phonons at Γ and the response to a field (r2SCAN+U) gives ilmenite-type VCuO3 (R-3, No. 148) a static dielectric constant εs (AMSET input) of 30.0 and a ħω_po of 50 meV.
r2SCAN+rVV10 predicts that VS2Br2 (P-1, No. 2) (remark: without scattering by spins) has a lattice thermal conductivity along the a axis at 300 K from the Boltzmann transport equation with r2SCAN of 6.06 W m⁻¹ K⁻¹, a lattice thermal conductivity along the b axis at 300 K (BTE, r2SCAN) of 6.09 W m⁻¹ K⁻¹, a lattice thermal conductivity along [001] at 300 K obtained by solving the BTE with r2SCAN force constants of 1.79 W m⁻¹ K⁻¹, a mean κ_lat at 300 K with no phonon–isotope scattering (r2SCAN phonon BTE) of 4.10 W m⁻¹ K⁻¹ and a max. principal κL (300 K, BTE, r2SCAN) of 6.50 W m⁻¹ K⁻¹.
r²SCAN predicts that Ga2SiO5 (I41/amd, No. 141) has a formation energy from the elements of -2.38 eV/atom.
r²SCAN gives TcTlO3 (Pm-3m, No. 221) a largest site-resolved magnetic moment of 0.88 μB, a Js of 0.00 T, an absolute value of the spin polarization at EF of 0.00 % and an energy change from FM to the most stable non-FM ordering of -60 meV per magnetic atom.
r²SCAN gives the (001) surface of Sc2GeS (I41/amd) an E_surf of 0.80 J/m².
r2SCAN+rVV10 gives ZnNdKTe3 (Cmcm, No. 63) a formation energy from the elements of -1.27 eV/atom.
vdW-DF-cx gives Ga2TeS (P3m1, No. 156) a mean atomic volume of 30.9 Å³ per atom.
r²SCAN predicts that Os2ThSi2 (I4/mmm, No. 139) (wavelength: 800, thickness: 10) has a minimum plasma energy over polarizations of 3.64 eV, a second-highest principal plasma energy divided by the highest of 0.67, a R(800 nm) of 42 %, a LSPR quality factor −ε′/ε″ (λ = 800 nm) of 0.07, a CIE L* of 69 and a CIE a* of -2.
r²SCAN gives Au4Ag2Sr (I4/mmm, No. 139) a bulk modulus B of 94 GPa.
the Boltzmann equation for a metal (on r2SCAN's electron-phonon coupling, with PBEsol's spin-orbit correction) gives IrBaSi (P4/nmm, No. 129) a r2SCAN resistivity of a square wire of width 8 nm at 300 K, including any spin-orbit correction of 73.9 uOhm cm, a Drude relaxation time at 300 K (r2SCAN, with any spin-orbit correction) of 15.9 fs, a ρ_max/ρ_min over crystal directions of 1.07 and a phonon contribution to the resistivity at T = 300 K along the best-conducting axis of 46.36 uOhm cm.
HSE06 predicts that MoCaN3 (C2/m, No. 12) has a formation energy from the elements of -0.56 eV/atom.
AMSET (on r2SCAN's bands) predicts that AlCdAgTe3 (Cm, No. 8) has a μn (photodiode) of 486.7 cm² V⁻¹ s⁻¹ and a photodiode hole mobility μh of 61.6 cm² V⁻¹ s⁻¹.
r²SCAN predicts that alpha-sodium manganese dioxide has a shear modulus μ of 69 GPa and a modulus of elasticity in tension of 169 GPa.
r2SCAN+rVV10 gives Rb2Zn3SiP4 (Ibam) a shear modulus μ of 25 GPa and a modulus of elasticity in tension of 63 GPa.
r²SCAN predicts that the (100) surface of MgSc3C4 (Immm, No. 71) has an electron work function of 3.01 eV.
r²SCAN predicts that AlGaCu2Se2S2 (C2, No. 5) has a calculated Kane energy EP of the lowest direct interband transition of 1.56 eV.
r²SCAN predicts that Mg7Ga4 (P-6m2) has a mean atomic volume of 20.0 Å³ per atom.
HSE06 predicts that MoMgN2 (P63/mmc, No. 194) (temperature: 300) has a lattice thermal conductivity (LTC) along the highest-LTC direction, HSE06-BTE, 300 K of 73.61 W m⁻¹ K⁻¹, an isotropic average of κl at 300 K in the absence of isotopic disorder (HSE06 Boltzmann transport calculation) of 73.14 W m⁻¹ K⁻¹, a four-phonon scattering fraction for heat-carrying phonons at 300 K (BTE, HSE06) of 1.7 %, a thermal-conductivity-weighted median phonon mean free path at 300 K from HSE06 BTE calculations of 90.4 nm, a 300 K lattice thermal conductivity (LTC) along a from the Peierls–Boltzmann equation using HSE06 of 73.61 W m⁻¹ K⁻¹ and a κ_lat along the b axis at 300 K from the phonon Boltzmann equation in HSE06 of 73.61 W m⁻¹ K⁻¹.
the Boltzmann equation for a metal (on r2SCAN's electron-phonon coupling, with PBEsol's spin-orbit correction) predicts that Pt2Ca2Ge (C2/c, No. 15) has an electronic mean free path ℓ at T = 300 K from r²SCAN, with any spin–orbit coupling correction included of 4.6 nm, a phonon contribution to the electrical resistivity at 300 K of 49.40 uOhm cm, a r2SCAN resistivity of a square wire of width 8 nm at 300 K, including any spin-orbit correction of 44.2 uOhm cm, a Drude relaxation time at 300 K (r2SCAN, with any spin-orbit correction) of 9.7 fs, a ρ_max/ρ_min over directions (r2SCAN, SOC-corrected where applicable) of 5.67 and a lowest principal value of ρe-ph at 300 K from r2SCAN with any correction for spin-orbit interaction of 22.65 uOhm cm.
r²SCAN predicts that monoclinic yttrium oxide (C2/m, No. 12) has a shear modulus μ of 69 GPa and a modulus of elasticity in tension of 181 GPa. Measurements on Y2O3 (Ia-3) find a shear modulus of 66.3 GPa (single crystal, 295 K, Brillouin spectroscopy) and a Young's modulus of 176 GPa (polycrystal, compiled measured moduli).
r²SCAN gives alpha-diplatinum silicide a shear modulus μ of 75 GPa and a modulus of elasticity in tension of 203 GPa.
r²SCAN predicts that Ti2In (P-3m1) has a D_calc of 6.24 g/cm³, a decomposition energy ΔEd (compound minus competing phases) of 11 meV per atom, a cohesive energy of 4.14 eV/atom and a Fermi-level density of states of 0.57 per eV per atom.
r²SCAN gives Ga2La2Ge3 (C2/m, No. 12) a calculated electronic band gap of 0.00 eV.
Boltzmann equation in r2SCAN gives Zn3MgO4 (Cm, No. 8) a proportion of the phonon thermal conductivity due to interband tunnelling at 300 K in r2SCAN of 0.63 %, a ratio of maximum to minimum directional lattice thermal conductivity at 300 K from the Boltzmann transport equation with the r2SCAN functional of 1.22, a lowest directional κL at 300 K (r2SCAN, phonon BTE) of 26.29 W m⁻¹ K⁻¹, a mean relative phonon linewidth at 300 K (r2SCAN) of 0.9 % and an average κL at 300 K (BTE, r2SCAN) of 28.29 W m⁻¹ K⁻¹.